scandium(III) selenide (Sc2Se3) [Pnma, orthorhombic] by DFT-r2SCAN → computed smallest direct gap 0.364 eV [experiment: Sc2Se3 (Fddd): band gap 2.13 eV]
Mg3Cu3S4Te2 [P3m1, trigonal] by DFT-r2SCAN → lattice constant a 3.902 Å, lattice constant c 20.46 Å, density 3.982 g/cm³, mean distance to the nearest neighbour 2.392 Å, shortest distance from S to its first shell of neighbours 2.260 Å, longest distance from S to its first shell of neighbours 2.390 Å
MgCdH2O2F2 [Pm] by DFT-PBEsol → volume 10.0 Å³/atom
ScMgLa2 [Pmm2, orthorhombic] by DFT-PBEsol → lowest optical phonon at the zone centre (negative if imaginary) 51.13 cm⁻¹
NbRh2 [P63/mmc] by DFT-PBEsol → bulk modulus 258 GPa
zirconium monosulfide (ZrS) [P4/nmm, tetragonal] by DFT-PBEsol → volume 17.3 Å³/atom [experiment: volume 19.88 Å³/atom (diffraction)]
TiTa2CN2 [P-3m1, trigonal] by DFT-r2SCAN → resistivity at 300 K 35.1 μΩ cm
Na2ZnSiTe4 [I-4, tetragonal] by DFT-r2SCAN → formation energy -0.62 eV/atom
Al3GaS4Se2 [Cm, monoclinic] by vdW-DF3-opt1 → volume 23.9 Å³/atom
Ag3CuNi2Sn2 [Amm2, orthorhombic] by SevenNet-0 (machine-learned potential) → formation energy 0.05 eV/atom
TiPtSSe3 [Pm, monoclinic] by rVV10 → density of states within about 0.2 eV of the Fermi level 0.104 states/eV per atom, shear modulus (Hill average) 23.36 GPa, Young's modulus (Hill average) 59.29 GPa, Poisson's ratio (Hill average) 0.269
Cu4MnSe4 [I-42m, tetragonal], at 4 GPa by DFT (LDA) → magnetic moment 0.33 μB/atom
Sn2SSe3 [C2] by DFT-r2SCAN → volume 31.7 Å³/atom
Ti5Mo3 [Pmm2] by DFT-HSE06 → volume 16.3 Å³/atom
Ti2W [I4/mmm, tetragonal], +1.5% (001) biaxial strain by DFT-HSE06 (remark: without LO-TO splitting) → highest zone-center phonon 302 cm-1
Ti6N2O [P-31m, trigonal] by DFT-r2SCAN → formation energy -1.63 eV/atom